Ba5Pd2Sb (I4/mcm, no. 140) / r2SCAN / log moment slope with log volume 2.24 / hydrostatic bulk modulus 25.0 GPa
Fe4Pt5 (I4/mmm, no. 139) / r2SCAN / log moment slope with log volume 0.62 / hydrostatic bulk modulus 210 GPa
CaFe2O2(PO4)2 (Fddd, no. 70) / r2SCAN+U / log moment slope with log volume 0.26 / hydrostatic bulk modulus 122 GPa
ordered Sc7Zr0.5Ti0.5 (Amm2, no. 38) / r2SCAN / log moment slope with log volume 0.80 / hydrostatic bulk modulus 60.0 GPa
Nb5VSn2 (P-4m2, no. 115) / r2SCAN / log moment slope with log volume 2.80 / hydrostatic bulk modulus 160 GPa
HfNiRh4Zn2 (P4/mmm, no. 123) / r2SCAN / log moment slope with log volume 0.68 / hydrostatic bulk modulus 205 GPa
Fe2Ni (C2/m, no. 12) / r2SCAN / log moment slope with log volume 0.47 / hydrostatic bulk modulus 187 GPa [expt.: Fe2Ni (alloy, Fm-3m): bulk modulus = 101.6 GPa (298 K, adiabatic)]
NbCoRhZn (F-43m, no. 216) / r2SCAN / log moment slope with log volume 1.31 / hydrostatic bulk modulus 200 GPa
AgMn2GeTe4 (I-42m, no. 121) / r2SCAN+rVV10 / log moment slope with log volume 0.31 / hydrostatic bulk modulus 42.1 GPa
Nb2Mn3Ge (P63/mmc, no. 194) / r2SCAN / log moment slope with log volume 1.76 / hydrostatic bulk modulus 128 GPa
VW2Cr3 (P4/mmm, no. 123) / r2SCAN / log moment slope with log volume 6.10 / hydrostatic bulk modulus 228 GPa
CoRuIr2 (P4/mmm) / r2SCAN / log moment slope with log volume 1.84 / hydrostatic bulk modulus 309 GPa
Y2Ru3Al (R-3m, no. 166) / r2SCAN / log moment slope with log volume 2.07 / hydrostatic bulk modulus 141 GPa
La4Ni3RuSi4 (P-4m2, no. 115) / r2SCAN / log moment slope with log volume 0.44 / hydrostatic bulk modulus 48.3 GPa
Ti2VPtC (P4/mmm, no. 123) / r2SCAN / log moment slope with log volume 1.91 / hydrostatic bulk modulus 202 GPa
CaMnB4 (Cmmm, no. 65) / r2SCAN / log moment slope with log volume 2.10 / hydrostatic bulk modulus 165 GPa
MnTa4S8 (P63/mmc, no. 194) / r2SCAN / log moment slope with log volume 0.56 / hydrostatic bulk modulus 63.1 GPa
VCo7 (P-6m2, no. 187) / r2SCAN / log moment slope with log volume 1.05 / hydrostatic bulk modulus 212 GPa
GdFe2B2 (I4/mmm) / r2SCAN / log moment slope with log volume 0.25 / hydrostatic bulk modulus 134 GPa
CuCr5Se8 (F-43m, no. 216) / r2SCAN / log moment slope with log volume 0.46 / hydrostatic bulk modulus 77.8 GPa
BaV2P2 (I4/mmm, no. 139) / r2SCAN / log moment slope with log volume 2.89 / hydrostatic bulk modulus 72.2 GPa
Mg2MoB6 (P6/mmm, no. 191) / r2SCAN / log moment slope with log volume 3.79 / hydrostatic bulk modulus 195 GPa
Zr3Mn3Ge2Si (P-62m, no. 189) / r2SCAN / log moment slope with log volume 1.02 / hydrostatic bulk modulus 123 GPa
EuHg2 (P6/mmm, no. 191) / r2SCAN / log moment slope with log volume 0.06 / hydrostatic bulk modulus 37.8 GPa
Ta3Fe3N (Fd-3m, no. 227) / r2SCAN / log moment slope with log volume 0.96 / hydrostatic bulk modulus 241 GPa
Mn2Co2NiRhGa2 (P-4m2) / r2SCAN / log moment slope with log volume 0.59 / hydrostatic bulk modulus 178 GPa
CaCoAs2 (P4/nmm, no. 129) / r2SCAN / log moment slope with log volume 2.31 / hydrostatic bulk modulus 69.2 GPa
ScFe3Si2 (P6/mmm, no. 191) / r2SCAN / log moment slope with log volume 1.23 / hydrostatic bulk modulus 150 GPa
YFeB14 (Imma, no. 74) / r2SCAN / log moment slope with log volume 0.25 / hydrostatic bulk modulus 213 GPa
LaY14Zr (P4/mmm, no. 123) / r2SCAN / log moment slope with log volume 0.62 / hydrostatic bulk modulus 40.0 GPa
Ba2LaPdO6 (Fm-3m, no. 225) / r2SCAN / log moment slope with log volume 0.18 / hydrostatic bulk modulus 128 GPa
W2Co21B6 (Fm-3m, no. 225) / r2SCAN / log moment slope with log volume 1.60 / hydrostatic bulk modulus 256 GPa